First-principles data

rhombohedral ordered Ag<sub>2</sub>S<sub>0.5</sub>Te<sub>0.5</sub> (space group R-3m, no. 166) by DFT (LDA) → electronic DOS in a window of about ±0.2 eV centered on the Fermi energy 0.126 states/eV per atom
trigonal Cd<sub>3</sub>Se<sub>2</sub>Te (space group P3m1, no. 156), (0001) biaxial strain, ε = +2% by DFT-PBEsol → volume 30.7 Å3/atom
face-centered cubic Ir, pressurized to 8 GPa by DFT (r2SCAN) → volume 14.0 Å3/atom [observed: Ir (Fm-3m) at ambient pressure: volume = 14.15 Å³/atom (diffraction)]
D022 Al<sub>3</sub>Ta (space group I4/mmm, no. 139), same cell size and shape as MoAl<sub>3</sub> by RPBE+SOC → electronic DOS in a window of about ±0.2 eV centered on the Fermi energy 0.142 states/eV per atom
SnSiGe2 (space group R3m), -1% biaxial strain in the (0001) plane by GFN1-xTB (tight binding) → volume 25.2 Å3/atom
monoclinic NiCo<sub>2</sub>RuSi<sub>8</sub> (space group Cm, no. 8) by DFT (r2SCAN) → E<sub>f</sub> -0.38 eV per atom
rocksalt ZnTe (space group Fm-3m, no. 225) by DFT-PBEsol → K<sub>0</sub> 65 GPa [observed: ZnTe (zincblende, F-43m): bulk modulus = 51 GPa]
tetragonal BiScO<sub>4</sub> (space group I-4, no. 82) by PBEsol0 → calculated minimum vertical band gap 4.746 eV
PtPI, 2D sheet, biaxial strain ε<sub>∥</sub> = +2% by DFT-PBEsol → calculated energy band gap 0.47 eV
monoclinic ZrHfCo<sub>4</sub>Si<sub>4</sub> (space group C2/m, no. 12), +0.75% [001] uniaxial strain by PET-OMat-S (machine-learned potential) → strain energy 0.471 meV atom⁻¹, uniaxial stress (tension positive) 1.546 GPa
tetragonal NbLaO<sub>4</sub> (space group P-4m2, no. 115), same cell size and shape as YNbO<sub>4</sub> by r²SCAN+D3(BJ)-ATM → effective mass of electrons 0.78 m_0
BaSrHfTiO6 (space group Pmmm), -1% uniaxial strain along [001] by AM05+U → strain energy 1.199 meV atom⁻¹, uniaxial stress (tension positive) -2.724 GPa
monoclinic Al<sub>2</sub>InSc<sub>3</sub>N<sub>6</sub> (space group Cm, no. 8), (001) biaxial strain, ε = +1.5% by HSEsol → calculated minimum vertical band gap 2.261 eV
Ga5AlN4P2 (space group P3m1) by DFT-PBE → volume 14.3 Å3/atom
hexagonal ordered Ta<sub>0.5</sub>Nb<sub>0.5</sub>C (space group P-6m2, no. 187) by DFT (r2SCAN) (remark: without LO-TO splitting) → highest optical phonon frequency at Γ 736 cm⁻¹
tetragonal ordered Zr<sub>0.75</sub>Hf<sub>0.25</sub>O<sub>2</sub> (space group P4/mmm, no. 123), pressurized to 1.5 GPa by DFT (LDA) → volume 10.5 Å3/atom